Mo3Fe3C (Fd-3m): calculated and measured properties

### Lattice constant a
| source | value | notes |
|---|---|---|
| PBE | 11.03 Å | calculated |
| measured | 11.12 Å | cubic M6C |
| measured | 11.114 Å | powder X-ray diffraction |
| measured | 11.1 Å | E9_3 |